MoN (P63/mmc)
functional: mBEEF
volume: 9.9 A^3/atom
expt.: MoN (P63mc): volume 10.01 Å³/atom (diffraction)

Ta2TiSi3C6 (P3m1), sheared by +3.6% between the [0001] and [11-20] axes
functional: MACE-MPA-0 (machine-learned potential)
remark: without LO-TO splitting
maximum zone-center phonon frequency (no LO-TO splitting): 693 1/cm